Simulation summary

[rVV10] ZnSn3O4 (space group P4mm), at 4.5 GPa: cell volume per atom = 16.1 Å3/atom
[AM05] orthorhombic LaYAl2O6 (space group Imm2): cell volume per atom = 10.5 Å3/atom
[DFT (PBE)] Sn2GeSeTe2 (space group P-3m1), -1.6% biaxial strain in the (0001) plane: cell volume per atom = 29.1 Å3/atom
[DFT (PBEsol)] m-ZrO2, +3% biaxial strain parallel to (001): cell volume per atom = 12.0 Å3/atom; vs measured: unstrained ZrO2 (P21/c): volume = 11.72 Å³/atom (diffraction)
[DFT (PBE)] monoclinic HfFe5Sn2Ge2 (space group Cm), +3% biaxial strain parallel to (100): cell volume per atom = 16.9 Å3/atom
[DFT (PBEsol)] NaLiS2 (space group P63/mmc), +3% biaxial strain in the (0001) plane: cell volume per atom = 20.0 Å3/atom
[DFT (LDA)] Al2SbAs (space group P-4m2): cell volume per atom = 25.5 Å3/atom
[MACE-MPA-0 (machine-learned potential)] trigonal Au2PtSnO4 (space group P-3m1): cell volume per atom = 15.3 Å3/atom
[PET-OMAD-S (machine-learned potential)] monoclinic GaAl3PAs3 (space group Pm): cell volume per atom = 22.2 Å3/atom
[PET-OMAD-S (machine-learned potential)] rhombohedral LiBS2 (space group R3m): cell volume per atom = 14.9 Å3/atom
[DFT (PBE)] rock-salt AlAs (space group Fm-3m), -3% biaxial strain parallel to (001): cell volume per atom = 17.9 Å3/atom; vs measured: unstrained AlAs (F-43m): volume = 22.67 Å³/atom (diffraction)
[PBE+U] tetragonal CsKMn2F6 (space group P4/mmm): cell volume per atom = 16.2 Å3/atom